Simulation summary

crystal  symmetry  method  volume [Å3/atom]  experimental value
Ba4Sr3Ca2  No. 12  PET-MAD-S 1.6 (machine-learned potential)  55.6  -
ordered Ga0.2Al0.8As0.6Sb0.4  No. 119  HSE06  25.4  -
CSi3  P-4m2  PET-MAD-S 1.6 (machine-learned potential)  14.5  -
Pd2Te3  R-3c  PBEsol  23.7  -
Sc5ZrP6  No. 12  PBEsol  18.0  -
Ba2AgLiTe2F2  No. 115  PET-MAD-S 1.6 (machine-learned potential)  24.9  -
UB2O6  C2  r2SCAN+D3(BJ)  12.7  volume = 12.88 Å³/atom (296 K, diffraction)
SiSb2Te4  R-3m  r2SCAN+rVV10  30.5  -
PtNi5Al6  No. 65  EAM (force field)  13.4  -
Ir8AgPtCu2  No. 44  r²SCAN  14.2  -
BaSrZr2O6  Imm2  vdW-DF-cx  14.4  -
Ru2Rh3Pt2  No. 12  PBEsol  13.9  -